ScRh6C2Se2 (space group Pm, No. 6) / PET-MAD-S 1.6 (machine-learned potential) / average volume per atom 14.5 A^3/atom
ZrSi4GeN8 (space group I-4, No. 82), +1.6% isotropic strain within the (001) plane / PBE / average volume per atom 11.0 A^3/atom
In2CS (space group R3m, No. 160) / SevenNet-0 (machine-learned potential) / GH 28.19 GPa / isotropic Young's modulus in the Voigt–Reuss–Hill (VRH) scheme 75.00 GPa / elastic tensor component C11 141.2 GPa / elastic tensor component C12 69.17 GPa / elastic tensor component C13 38.93 GPa / elastic tensor component C33 103.8 GPa
hexagonal La2O3, under biaxial strain of -2.4% in the (0001) plane, other dimensions fixed / GW (G0W0@PBE) / theoretical Eg 5.72 eV; vs measured: unstrained La2O3 (P-3m1): band gap 5.4 eV (single crystal, optical absorption edge)
InCu7O4 (space group C2/m, No. 12), uniaxial strain ε = +0.5% along [001] / PBE / effective mass of electrons 0.21 m_e
WSeTe, sheet, uniaxial strain of +1.5% parallel to the shortest primitive vector / CHGNet 0.3.0 (machine-learned potential) (remark: without LO-TO splitting) / highest phonon wavenumber at q = 0 (without LO–TO splitting) 232 1/cm
ordered Sn0.25Si0.75C (space group Amm2, No. 38), uniaxial strain ε = -0.8% along [100] / LDA / effective mass of electrons 0.29 m_e
GeSc2SeTe3 (space group Imm2), +3% uniaxial strain along [001] / PET-OMAD-S (machine-learned potential) / average volume per atom 27.5 A^3/atom
chalcopyrite CdSnAs2 / SevenNet-l3i5 (machine-learned potential) / bulk modulus K 48 GPa
Sb2Te3 (space group Pnma, No. 62), uniaxial strain ε = -2.4% along [001] / optB88-vdW (remark: doubtful: the gap is so narrow that the bands may be inverted) / hole effective mass (harmonic mean over directions) 0.610 m_e; vs measured: unstrained Sb2Te3 (R-3m): hole mass 0.34 m_e (lower valence band, pocket principal axis m2)
ordered CdS0.5Se0.5 (space group P-4m2, No. 115), sheared by +3.6% between the [100] and [001] axes / MACE-MPA-0 (machine-learned potential) (remark: without LO-TO splitting) / highest phonon wavenumber at q = 0 (without LO–TO splitting) 227 1/cm
ordered PbZr0.5Ti0.5O3 (space group P4mm, No. 99), -0.5% isotropic strain within the (001) plane / LDA (remark: doubtful) / effective mass of electrons 0.79 m_e
Na4RuIrO6 (space group C2, No. 5) / MACE-MPA-0 (machine-learned potential) / GH 45.03 GPa / isotropic Young's modulus in the Voigt–Reuss–Hill (VRH) scheme 115.4 GPa
Ba2SrTi3O9 (space group Cmmm, No. 65), pressurized to 12 GPa / r²SCAN / a-axis lattice constant 5.511 Å / b 16.52 Å / lattice parameter c 3.893 Å / density 6.091 g/cm³ / mean distance to the closest neighbouring atom 2.102 Å / shortest Ti–neighbor distance in the first coordination shell 1.935 Å
HfTa3Si4 (space group Pm, No. 6) / LDA / density 11.40 g/cm³ / mean distance to the closest neighbouring atom 2.495 Å / a-axis lattice constant 6.478 Å / b 3.751 Å / lattice parameter c 9.997 Å / angle between the a and c axes of the conventional cell 90.06 degrees
LuNbO4 (space group P-4m2, No. 115) / MACE-MPA-0 (machine-learned potential) / heat of formation -3.12 eV atom⁻¹
HfSeTe, sheet / RPBE / ionisation energy 4.73 eV
L10 PtZn (space group P4/mmm) / CHGNet 0.3.0 (machine-learned potential) (remark: doubtful: it relaxed to a cell whose proportions differ from the given one's by over 8%) / average volume per atom 14.8 A^3/atom; vs measured: volume 14.40 Å³/atom (diffraction)
BaCl2 (space group Fm-3m, No. 225), lattice fixed to that of SrCl2 / PBEsol (remark: doubtful) / theoretical Eg 5.57 eV
PdCo2RuGe2 (space group P-6m2, No. 187) / PBE / average volume per atom 13.5 A^3/atom
PbAl2SnO6 (space group Fm-3m), on the lattice of PbTi2SnO6 / PBE / density of states within about 0.2 eV of the Fermi energy 0.739 states/eV per atom
Cu2CdSnO4 (space group P-3m1) / r²SCAN (remark: doubtful: the average over energy may be far from the value at the Fermi level itself, and can even change the other way) / density of states within about 0.2 eV of the Fermi energy 0.551 states/eV per atom
C15 TiCo2 (space group Fd-3m) / PBE / Fermi-level density of states 1.521 states/eV per atom
CuMnSb (space group I-4m2, No. 119), under biaxial strain of +2% in the (100) plane, other dimensions fixed / rev-vdW-DF2 / magnetization M 0.00 Bohr magnetons per atom